{"formula": "Al2Cu2Te2SeS", "sg": "P1", "xc": "DFT-PBEsol", "longitudinal sound velocity vl (polycrystalline) [km/s]": 4.638, "transverse elastic wave velocity in the polycrystal [km/s]": 2.410, "Debye temperature from elastic wave velocities [K]": 282.6}
{"formula": "Sn2GeSe3", "sg": "P3m1", "case": "-0.8% (11-20) biaxial strain", "xc": "DFT (LDA)", "theoretical bandgap [eV]": 0.00}
{"formula": "TlAuI2", "sg": "C2/m", "case": "+1% uniaxial strain along [001]", "xc": "DFT-r2SCAN", "frequency of the lowest Γ-point optical mode (negative values denote imaginary frequencies) [cm-1]": 26.95, "mean electronic dielectric constant ε∞": 5.058, "mean long-wavelength refractive index": 2.249}
{"formula": "AlVZnO4", "sg": "Imma", "xc": "DFT-r2SCAN", "density of states within about 0.4 eV of the Fermi energy [states/eV per atom]": 0.198, "spin polarization P close to the Fermi level [%]": 100, "maximum local spin moment [Bohr magnetons]": 1.643}
{"formula": "Sc2MnS2Se2", "sg": "P1", "xc": "DFT-HSE06", "average volume per atom [Å³ per atom]": 27.8}
{"formula": "ScNaTe2", "sg": "P-421m", "case": "on the lattice of ScAgTe2", "xc": "DFT-HSE06", "theoretical bandgap [eV]": 1.26, "experimental value": "unstrained ScNaTe2 (R-3m): band gap 1.2 eV (powder, optical absorption)"}
{"formula": "SrLaAgSeTe2", "sg": "Cmcm", "xc": "DFT-PBEsol", "transverse elastic wave velocity in the polycrystal [km/s]": 1.915, "Debye temperature from elastic wave velocities [K]": 205.9}
{"formula": "CaRbCO3F", "sg": "P-6m2", "case": "in the RbSrCO3F lattice", "xc": "DFT-r2SCAN", "remark": "without LO-TO splitting", "highest phonon wavenumber at q = 0 (without LO–TO splitting) [cm-1]": 1443}